Benchmark for WOCl4 (I4)

Volume. Calculations give 22.82 Å³/atom with vdW-DF3-opt2, 73.31 Å³/atom with BLYP, 26.6 Å³/atom with MS2, 25.18 Å³/atom with GGA-PBEsol, 25.55 Å³/atom with r2SCAN0, 25.24 Å³/atom with r²SCAN, 21.05 Å³/atom with DFT-LDA, 29.85 Å³/atom with HSE, 30.72 Å³/atom with PBE0, 30.93 Å³/atom with GGA-PBE, 22.46 Å³/atom with vdW-DF3-opt1, 21.64 Å³/atom with vdW-DF-cx, 23.14 Å³/atom with rVV10 and 23.39 Å³/atom with rev-vdW-DF2. In the lab it is 23.94 Å³/atom (diffraction).

Density. Calculations give 4.04 g/cm³ with rev-vdW-DF2, 4.08 g/cm³ with r2SCAN+U+rVV10, 3.75 g/cm³ with r²SCAN, 3.97 g/cm³ with r2SCAN+D4 and 4.09 g/cm³ with r2SCAN+rVV10. Experiment gives 3.971 g/cm³ (tetragonal, X-ray density) and 3.95 g/cm³ (tetragonal).

Lattice constant a. Calculations give 9.645 Å with GGA-PBE, 8.777 Å with r²SCAN, 8.462 Å with optB86b-vdW, 9.72 Å with PBE+U, 8.457 Å with LAK, 8.393 Å with rVV10, 8.822 Å with GGA-PBEsol, 8.541 Å with r2SCAN+D4, 8.16 Å with DFT-LDA, 9.606 Å with PBE0, 9.478 Å with HSE, 8.397 Å with vdW-DF3-opt2, 8.795 Å with r2SCANh and 8.813 Å with r2SCAN0. Experiment gives 8.48 Å and 8.463 Å (tetragonal, X-ray powder diffraction).

Lattice constant c. Calculations give 3.948 Å with r2SCAN0, 3.9 Å with r2SCAN+rVV10, 3.881 Å with GGA-PBEsol, 3.905 Å with optB88-vdW, 3.995 Å with PBE0, 3.896 Å with rev-vdW-DF2, 3.931 Å with r²SCAN, 3.988 Å with HSE, 3.995 Å with LAK, 4.006 Å with vdW-DF2, 3.902 Å with HSEsol, 3.988 Å with GGA-PBE, 3.92 Å with MS2 and 3.815 Å with DFT-LDA. Measurements give 3.995 Å (crystal structure determination), 3.989 Å (tetragonal, X-ray powder diffraction) and 3.99 Å.

Formation energy. Calculations give -1.331 eV/atom with BLYP, -1.261 eV/atom with GGA-PBEsol, -1.381 eV/atom with r2SCAN, corrected for spin-orbit coupling, -1.221 eV/atom with HSE, -1.43 eV/atom with r2SCAN+D4, -1.314 eV/atom with r2SCAN0, -1.43 eV/atom with r2SCAN+rVV10, corrected for spin-orbit coupling, -1.39 eV/atom with r²SCAN, -1.211 eV/atom with HSE06, corrected for spin-orbit coupling, -1.222 eV/atom with PBE0, -1.324 eV/atom with BEEF-vdW, -1.253 eV/atom with GGA-PBE, -1.437 eV/atom with DFT-LDA and -1.392 eV/atom with PET-MAD (a learned potential that was trained on r2SCAN), at its own relaxed structure and not DFT's. Experiment gives -671 kJ/mol, or -1.16 eV/atom (formation enthalpy, 298 K), -671.1 kJ/mol, or -1.159 eV/atom (formation enthalpy, 298.15 K) and -671.11 kJ/mol, or -1.1593 eV/atom (formation enthalpy, single crystal, 298.15 K, solution calorimetry).